Simulation summary

According to r2SCAN, ordered CoGa0.5Al0.5 (P4/mmm) has a formation energy of -0.37 eV per atom.

At the r2SCAN level, MnSc2S4 (Fd-3m) shows a largest atomic moment of 4.22 μB, a magnetisation of 0.00 T and a lead of parallel spins over the best other order of -7 meV per magnetic atom. Measurements on it find an ordered moment of 5.27 μB (cubic spinel, single crystal, for Mn, 1.38 K, single-crystal neutron diffraction refinement).

According to r2SCAN+rVV10, NbFeNiAs (P2_1) has a theoretical band gap of 0.00 eV.

At the AFQMC on the volume (against r2SCAN) level, MgZn2GaN3 (R3m) shows a correction by AFQMC to the volume of 1.1 %.

According to optB86b-vdW, SrB2O3(OH)2 (P2_1) has a formation energy of -2.29 eV per atom.

According to r2SCAN+rVV10, AuGe2SiAs3 (R3m) has a volume of 22.4 Å³ per atom.

At the r2SCAN level, Fe2Ni (I4/mmm) shows a density of 8.15 g/cm³, an energy above competing phases of 62 meV/atom, a cohesive energy of 4.68 eV/atom and a states at Fermi level of 1.08 per eV per atom.

At the HSE06+D3 level, 1T-manganese ditelluride (P-3m1) shows a volume of 24.6 Å³ per atom. In the lab, MnTe2 (Pa-3) shows a volume of 27.89 Å³/atom (diffraction).

At the r2SCAN level, scheelite-type yttrium arsenate shows an electronic permittivity by r2SCAN of 3.69.

According to r2SCAN, ZrSi2N4 (P2_1/c) has a volume of 10.9 Å³ per atom.

According to r2SCAN, ZrFe (Cmcm) has a bulk modulus of 112 GPa.

According to r2SCAN, ZrSnGe (C2/m) has a volume of 21.2 Å³ per atom.